First-principles data

According to LDA, Sn5Si3 (P-4m2, tetragonal) has a DOS within ~0.2 eV of E_F of 0.135 states/eV per atom. At the PBEsol level, HgAg2SiO4 (I-4, tetragonal) shows a DOS within ~0.2 eV of E_F of 0.088 states/eV per atom. According to LDA, Pd3Ir4V (I4/mmm, tetragonal) (constrained to the VIr4Ni3 lattice) has a DOS within ~0.2 eV of E_F of 0.780 states/eV per atom. In experiments on Ru2GdSi2 (I4/mmm), the ordered moment is 6.98 μB (for Gd, at 5 K, by neutron diffraction, on a powder). At the HSE06 level, Ru2GdSi2 (I4/mmm, tetragonal) shows a DOS within ~0.2 eV of E_F of 0.369 states/eV per atom, a spin polarization around the Fermi energy of -9.97 % and a maximum spin magnetic moment on a single atom of 7.102 μ_B. According to PBEsol, L10 FePt (P4/mmm) has a DOS within ~0.2 eV of E_F of 0.642 states/eV per atom, a mean carrier speed at the Fermi energy of 5.045 10⁵ m/s, a spin polarization around the Fermi energy of -35.64 %, a G_VRH of 109.2 GPa, an isotropic Young's modulus in the Voigt–Reuss–Hill (VRH) scheme of 283.3 GPa and a C11 of 437.7 GPa. At the HSE06 level, RuNb5 (P4/mmm, tetragonal) shows a DOS within ~0.2 eV of E_F of 0.616 states/eV per atom. At the PBEsol level, NiCo4Rh (P3m1, trigonal) shows a DOS within ~0.2 eV of E_F of 1.076 states/eV per atom, a spin polarization around the Fermi energy of -41.34 %, a maximum spin magnetic moment on a single atom of 1.778 μ_B and an orbital moment of the most magnetic element of 0.078 μ_B. At the SCAN level, Co3RuNb2 (R-3m, rhombohedral) (biaxially strained by +3% in the (0001) plane) shows a DOS within ~0.2 eV of E_F of 1.486 states/eV per atom.